Formula & Space group & System & Method & Remark & Result & measured \\
\hline
RbCoF3 & Cmcm & - & r2SCAN+U and HSE06 & - & frequency of the strongest IR mode 405 1/cm; IR intensity of the most intense mode 179 km/mol; total integrated IR intensity 985 km/mol; highest infrared-active longitudinal optical mode frequency 501 1/cm & - \\
hexagonal Laves phase FeBe$_2$ & - & - & r²SCAN & - & lattice vibrational free energy at 50 K 83 meV per atom; lattice vibrational free energy at 100 K 82 meV per atom; lattice vibrational free energy at 200 K 78 meV per atom; lattice vibrational free energy at 298 K 67 meV per atom; lattice vibrational free energy at 600 K 2 meV per atom; lattice vibrational free energy at 1000 K -138 meV per atom & - \\
CsTi$_2$Cl$_7$ & P2/c & - & r2SCAN+U+rVV10 & - & formation energy per atom -2.04 eV atom⁻¹ & - \\
Li$_4$NH & I4$_1$/a & - & r²SCAN & - & highest phonon frequency ω$_{max}$ 984 1/cm; maximum ω$_{LO}$(Γ) 977 1/cm; phonon band centre 471 1/cm; Debye temperature from the mean lattice vibrational frequency 904 K; largest phonon DOS gap 79 1/cm; ZPVE 87.7 meV per atom & - \\
MgCd2O3 & P-3m1 & at 300 K & r²SCAN & - & κ$_L$ 6.4 W/(m·K); isotopically pure lattice thermal conductivity 6.5 W/(m·K); κ$_{ph}$ with boundary scattering for 100 nm grains 4.7 W/(m·K); lattice thermal diffusivity (D$_{lat}$) 2.1 mm²/s; ρc_v 2.99 MJ/(m³ K); anharmonic linewidth/frequency (heat-capacity-weighted, %) 3.5 & - \\
GdYO$_3$ & Pnma & - & r²SCAN & has imaginary modes & min. phonon freq. (imag. as negative) -111 1/cm; highest phonon frequency ω$_{max}$ 643 1/cm & - \\
ordered SnSe$_{0.2}$S$_{0.8}$ & C2/m & p-type transport & r2SCAN with spin–orbit coupling & The undoped crystal's own electrons and holes change the coefficient by 10 μV/K or more up to 10¹⁹ per cm³ at 300 K, up to 10²⁰ at 600 K and up to 10²⁰ at 900 K, and the second set's often at heavier doping and lower temperature too. Those values, of which some even have their sign reversed, hang on the gap, and on giving electrons and holes the same relaxation time. r2SCAN usually makes a gap too narrow. HSE06 gives these bands a gap of 0.13 eV & max. power factor/τ (Seebeck magnitude ≥ 100 μV/K, T = 600 K) 36 ×10¹⁰ W/(m K² s); max. power factor/τ (Seebeck magnitude ≥ 100 μV/K, T = 900 K) 84 ×10¹⁰ W/(m K² s) & - \\
Cu$_2$CdSiSe$_2$S$_2$ & Fmm2 & at a temperature of 600 K & r²SCAN & - & frequency at which the normalised accumulated lattice thermal conductivity reaches 50% 29 1/cm; frequency at which the normalised accumulated lattice thermal conductivity reaches 90% 64 1/cm & - \\
Au$_3$SnP$_7$ & P2$_1$/m & at a temperature of 300 K & r²SCAN & - & lattice thermal conductivity κ$_L$ in the a direction 1.6 W/(m·K); lattice contribution to the b-axis thermal conductivity 1.4 W/(m·K); LTC along the c-axis 1.5 W/(m·K) & - \\
Y3CuSnS7 & P63 & - & r²SCAN & - & 298 K rms displacement ⟨u_c²⟩^(1/2) of sulfur atoms 0.103 Å; rms displacement of S perpendicular to c at 298 K 0.094 Å & - \\
Li$_6$TeO$_6$ & R$\bar{3}$ & - & r²SCAN & - & mean atomic volume 9.6 Å3/atom & volume 9.69 Å³/atom (diffraction) \\
Zn$_2$NI & Pnma & - & r²SCAN & - & E above hull 0.0 meV per atom; cohesive energy (E$_{coh}$) 2.59 eV atom⁻¹; crystallographic density D$_x$ 5.69 g cm⁻³; ΔH$_f$ (incl. SOC) -0.335 eV atom⁻¹ & - \\
coulsellite (Na$_3$CaMg$_3$AlF$_{14}$) & - & - & HSE & - & ε$_{inf}$ 1.88; index of refraction 1.37; birefringence 0.005; reflectivity below the band gap 0.024; high-frequency polarizability α$_∞$ 14.0 Å³ per formula unit & - \\
Ba$_3$Ti$_2$O$_7$ & Fmm2 & - & r²SCAN & - & second-order elastic constant C$_{44}$ 53.4 GPa; second-order elastic constant C$_{55}$ 27.5 GPa; second-order elastic constant C$_{66}$ 53.9 GPa & - \\
Y$_4$GeO$_8$ & Pnma & at a temperature of 300 K & r²SCAN & - & lattice thermal conductivity κ$_L$ in the a direction 2.6 W/(m·K); lattice contribution to the b-axis thermal conductivity 4.2 W/(m·K); LTC along the c-axis 3.8 W/(m·K) & - \\
PtGeSe & Pca2$_1$ & - & r2SCAN with spin–orbit coupling & The undoped crystal's own electrons and holes change the coefficient by 10 μV/K or more up to 10¹⁸ per cm³ at 600 K and up to 10¹⁹ at 900 K, and the second set's often at heavier doping and lower temperature too. Those values, of which some even have their sign reversed, hang on the gap, and on giving electrons and holes the same relaxation time. r2SCAN usually makes a gap too narrow. HSE06 gives these bands a gap of 0.86 eV & Seebeck coefficient S$_a$ of the undoped material at room temperature -271 μV K⁻¹; Seebeck coefficient S$_a$ of the undoped material at 600 K -152 μV K⁻¹; Seebeck coefficient S$_a$ of the undoped material at 900 K -109 μV K⁻¹; intrinsic S$_{bb}$(300 K) 12 μV K⁻¹; intrinsic S$_{bb}$(600 K) -3 μV K⁻¹; intrinsic S$_{bb}$(900 K) -18 μV K⁻¹ & - \\